Compound & Space group & System & Theory & Remark & Highest Γ-point phonon frequency [1/cm] & measured \\
\hline
Si3Sn & P-4m2 & - & MACE-MPA-0 (machine-learned potential) & without LO-TO splitting & 397 & - \\
SrCaHf$_{2}$O$_{6}$ & P4/mmm, #123 & - & GGA-PBE & without LO-TO splitting & 828 & - \\
Y2ScInN4 & I-4m2 & - & GGA-PBE & without LO-TO splitting & 464 & - \\
alpha-quartz SiO2 & P3221 & - & GGA-PBE & without LO-TO splitting & 1137 & highest zone-centre phonon = 1157 cm⁻¹ (1.5 K, infrared reflectivity fit) \\
Hg$_{2}$STe & P3m1, #156 & - & GGA-PBEsol & without LO-TO splitting & 236 & - \\
PtAg2Cu3 & P4mm & - & EAM (force field) & doubtful: it relaxed to a cell whose proportions differ from the given one's by over 8%; without LO-TO splitting & 241 & - \\
CdZnTe$_{2}$ & P3m1, #156 & biaxially strained by -0.8% in the (0001) plane & bond-order (force field) & without LO-TO splitting & 228 & - \\
D019 yttrium trialuminide & P6$_{3}$/mmc, #194 & - & PET-OMAD-S (machine-learned potential) & without LO-TO splitting & 314 & - \\
AgCuIn & R3m & - & PET-OMAD-S (machine-learned potential) & without LO-TO splitting & 197 & - \\
Pb$_{2}$SbVO$_{6}$ & Pmm2, #25 & - & SevenNet-0 (machine-learned potential) & without LO-TO splitting & 582 & - \\
SrMgTe4 & P21/c & - & GGA-PBE & without LO-TO splitting & 208 & - \\
Cu$_{4}$OS & P-43m, #215 & under uniaxial strain of -1% in the [111] direction & GGA-PBEsol & without LO-TO splitting & 606 & - \\